Calculated properties

compound	symmetry	functional	transverse acoustic velocity v_T in polycrystalline form [km/s]	Debye temperature from elastic constants [K]	observed
YCuMo₂O₈	#2	DFT-HSE06	2.991	423.9	-
Cd5PbSe6	C2/m	DFT-PBEsol	2.020	235.7	-
K₂CaIBr₃	#8	SevenNet-l3i5+D3(BJ) (machine-learned potential)	1.633	167.1	-
Sc₃GaO	#194	DFT-PBEsol	3.793	494.6	-
NaIH₆	#166	DFT-HSE06	1.270	159.9	-
Al7As3Sb4	R3m	DFT-PBEsol	2.822	314.2	-
Mg₂Y₂Ag₃Au	#107	PET-OMAD-S (machine-learned potential)	1.860	227.6	-
La₂YFeRu₂Si₆	#5	PET-OMat-S (machine-learned potential)	2.510	317.7	-
TlCdInI3Br3	P1	MACE-MPA-0 (machine-learned potential)	1.024	99.62	-
Y₂Ag₂Te₃Se	#8	PET-MAD-S 1.6 (machine-learned potential)	1.898	206.5	-
CuAgHgGeS₃Te	#1	DFT-PBEsol	1.806	213.3	-
La₂GdPb₉	#164	SevenNet-l3i5 (machine-learned potential)	0.922	99.65	-
Sr₂PdO₄	#65	DFT (LDA)	3.087	408.1	-
SrPdPt₃Ag	#160	PET-OMAD-S (machine-learned potential)	2.067	263.2	-
Fr₂CuCl₅	#123	DFT-PBEsol	1.237	128.2	-
PtCu	#59	DFT-PBEsol	1.954	276.4	PtCu (R-3m): Debye temperature = 313.6 K (calorimetric, specific heat below 30 K)